B1 indium antimonide, uniaxial strain ε = -1% along [111] by PET-MAD-S 1.6 (machine-learned potential) -> energy relative to the unstrained cell 0.414 meV/atom, uniaxial stress, positive in tension -0.460 GPa
AgBiO3 (space group R-3), -0.8% biaxial strain in the (0001) plane by GGA-PBEsol -> volume 14.4 Å³ per atom; vs observed: unstrained AgBiO3 (R-3): volume = 14.81 Å³/atom (diffraction)
monoclinic Al$_{2}$PCl$_{2}$Br (space group P2/m) by r²SCAN+rVV10 -> volume 26.3 Å³ per atom
cubic indium monofluoride (InF) (space group Pm$\bar{3}$m) by r²SCAN -> computed band gap 0.00 eV
trigonal Hg$_{6}$S$_{5}$Te (space group P3m1) by PET-OMat-S (machine-learned potential) -> elastic constant C44 13.24 GPa
hexagonal Zr$_{5}$Sn$_{3}$Se (space group P6$_{3}$/mcm), biaxially strained by -0.8% in the (0001) plane by PET-OMAD-S (machine-learned potential) -> energy relative to the unstrained cell 2.111 meV/atom, mean in-plane stress, positive in tension -2.042 GPa
monoclinic Y$_{4}$Sc$_{2}$InBN$_{8}$ (space group Pm) by PET-OMat-S (machine-learned potential) -> volume 14.1 Å³ per atom
orthorhombic Mo$_{3}$WS$_{8}$ (space group Pmm2), biaxially strained by -0.8% in the (010) plane by HSE06@PBE -> computed band gap 1.28 eV
tetragonal La$_{2}$AuZn (space group P4/mmm), biaxially strained by +0.8% in the (001) plane by PET-OMat-S (machine-learned potential) -> energy relative to the unstrained cell 0.728 meV/atom, mean in-plane stress, positive in tension 0.548 GPa
tetragonal Ca$_{3}$BN$_{3}$ (space group P4/mmm), +2.25% axial strain along [100] at fixed cross-section by LDA -> electron effective mass 0.36 electron masses
Ga3AlSb4 (space group Pmm2), -0.75% uniaxial strain along [010] by mBJ -> electron effective mass 0.15 electron masses
orthorhombic Cu$_{2}$FeSiTe$_{4}$ (space group Fmm2) by GGA-PBEsol -> largest spin moment on one atom 2.767 μB
monoclinic CoAu$_{2}$Ag (space group C2/m), +1.6% axial strain along [100] at fixed cross-section by revPBE -> magnetic moment 0.45 μB per atom
FeCoC2O6 (space group R-3), -1.6% biaxial strain in the (0001) plane by PBE+U -> computed band gap 0.00 eV
monoclinic indium monoselenide (space group C2/m) by PET-OMAD-S+D3(BJ) (machine-learned potential) -> volume 23.8 Å³ per atom
hexagonal Pt$_{4}$GeSi (space group P$\bar{6}$m2), using the Ru$_{4}$GeSi cell parameters by AM05 -> density of states within about 0.2 eV of the Fermi level 0.515 states/eV per atom
MoN (space group P63/mmc) by r²SCAN -> density of states within about 0.2 eV of the Fermi level 0.358 states/eV per atom
Ta2W3Ge5Si5 (space group Cm), -3.6% uniaxial strain along [010], other dimensions held by r²SCAN -> density of states within about 0.4 eV of the Fermi level 0.233 states/eV per atom
hexagonal Ga$_{2}$TeSe (space group P$\bar{6}$m2) by HSE06 -> computed smallest direct gap 0.871 eV; vs observed: GaTe0.5Se0.5 (alloy, monoclinic, C2/m): band gap = 1.8 eV (nanostructure, photoluminescence)
chalcopyrite magnesium germanium arsenide by PET-OMAD-S (machine-learned potential) -> elastic constant C44 32.49 GPa, Poisson's ratio (Hill average) 0.305, longitudinal speed of sound in a polycrystal 4.593 km/s, transverse speed of sound in a polycrystal 2.431 km/s, elastic Debye temperature 278.0 K
hexagonal Zn$_{2}$In$_{2}$O$_{5}$ (space group P6$_{3}$/mmc) by SevenNet-0 (machine-learned potential) -> shear modulus (Hill average) 40.64 GPa, Young's modulus (Hill average) 110.9 GPa, elastic constant C11 210.8 GPa, elastic constant C12 144.9 GPa, elastic constant C13 84.17 GPa, elastic constant C33 195.6 GPa
ideal β-cristobalite germanium dioxide by LDA -> electron effective mass 0.32 electron masses
trigonal YScAl$_{2}$O$_{6}$ (space group P$\bar{3}$m1) by SevenNet-l3i5 (machine-learned potential) -> elastic constant C44 127.9 GPa, Poisson's ratio (Hill average) 0.295, longitudinal speed of sound in a polycrystal 8.383 km/s, transverse speed of sound in a polycrystal 4.520 km/s, elastic Debye temperature 669.2 K
Cs4GaVCl12 (space group R-3m) by TPSS (remark: doubtful: the gap is so narrow that the bands may be crossed or inverted) -> computed smallest direct gap 0.065 eV